| compound | space group | case | method | remark | result | experimental value |
|---|---|---|---|---|---|---|
| tetragonal Nb2Ru | I4/mcm | cell parameters taken from Nb2Fe | DFT (r2SCAN) | - | density of states within about 0.2 eV of the Fermi level 0.946 states/eV per atom | - |
| triclinic ZrTiS4Br3Cl | P1 | - | MS0 | - | hole mass (harmonic mean over directions) 1.905 m_e | - |
| L12 Ni3Sn | - | [001] axis strained uniaxially by +0.8% | PET-OMAD-S (machine-learned potential) | without LO-TO splitting | highest zone-center phonon frequency 257 cm⁻¹ | - |
| hexagonal Hf2CuC | P6_3/mmc | - | AM05 | - | density of states within about 0.2 eV of the Fermi level 0.705 states/eV per atom | - |
| tetragonal Cs3Ag2I | P4/mmm | - | DFT (r2SCAN) | doubtful | mean electronic relative permittivity 5.481; long-wavelength refractive index (mean over directions) 2.341 | - |
| orthorhombic W2TaSi6 | Fmmm | - | hybrid DFT (HSE06) | - | computed band gap 0.0 eV | - |
| orthorhombic Pb2HfZrO6 | Imm2 | - | DFT (PBEsol) | - | mean electron effective mass 0.38 electron masses | - |
| tetragonal Ca2AuPd | P4/mmm | - | MACE-MPA-0 (machine-learned potential) | - | formation energy -0.7 eV per atom | - |
| orthorhombic Ti2NbSn | Ama2 | cell parameters taken from Ti2VSn | OFR2 | doubtful: the average over energy may be far from the value at the Fermi level itself, and can even change the other way | density of states within about 0.2 eV of the Fermi level 1.396 states/eV per atom | - |
| monoclinic HfMo2PtS8 | C2/m | - | vdW-DF-cx | - | computed band gap 0.0 eV | - |
| monoclinic trilithium tantalate (Li3TaO4) | C2/m | (001) plane strained biaxially by -2% | DFT (r2SCAN) | - | volume 9 Å³ per atom | unstrained Li3TaO4 (C2/c): volume = 9.39 Å³/atom (diffraction) |
| tetragonal ZrCu5P | P4/mmm | - | PET-MAD-S 1.6 (machine-learned potential) | - | volume 14 Å³ per atom | - |
| Ag2AuCu5 | Cmmm | - | vdW-DF-cx | - | density of states within about 0.4 eV of the Fermi level 0.293 states/eV per atom | - |
| rhombohedral In4Te2SeS | R3m | - | r²SCAN+D3(BJ) | - | lowest optical phonon at the zone centre (negative if imaginary) 18.64 cm⁻¹ | - |
| orthorhombic Ba4BiAsO8 | Cmmm | [100] axis strained uniaxially by +1.5% | HISS+SOC | - | computed band gap 2.9 eV | - |
| rhombohedral barium carbodiimide (BaCN2) | R-3m | - | evGW0@r²SCAN | - | computed smallest direct gap 5.955 eV | - |
| Mn2Co4In3Ga3 | I4/mmm | - | DFT (r2SCAN) | - | net magnetic moment 0.8 μB per atom | - |
| tetragonal AgAcPH | P4/nmm | - | DFT (PBEsol) | without LO-TO splitting | highest zone-center phonon frequency 912 cm⁻¹ | - |
| Hf2MgN | Cmcm | on the lattice of Hf2ZnN | PET-OMat-S (machine-learned potential) | without LO-TO splitting | highest zone-center phonon frequency 565 cm⁻¹ | - |
| monoclinic Sr2Sc2O5 | C2/m | - | DFT (LDA) | - | mean electron effective mass 0.91 electron masses | - |
| monoclinic Cu4Hg2SiGeS8 | Pm | - | CHGNet 0.3.0 (machine-learned potential) | - | lowest optical phonon at the zone centre (negative if imaginary) 19.77 cm⁻¹ | - |
| rhombohedral Sn9Si | R3m | (0001) plane strained biaxially by +3% | PET-MAD-S 1.6 (machine-learned potential) | - | energy relative to the unstrained cell 15.85 meV/atom; mean in-plane stress, positive in tension 2.403 GPa | - |
| tetragonal HfRhPtSi | I-4m2 | cell parameters taken from HfRhPtAl | DFT (r2SCAN) | doubtful | Drude plasma energy (in the basal plane) 3.320 eV; Drude plasma energy (along c) 3.918 eV; resistivity times mean free path, ρλ (in the basal plane) 11.03 10⁻¹⁶ Ω m² | - |
| Ga2S2Te | I41md | +3% uniaxial strain along [100] | DFT (r2SCAN) | - | volume 27 Å³ per atom | - |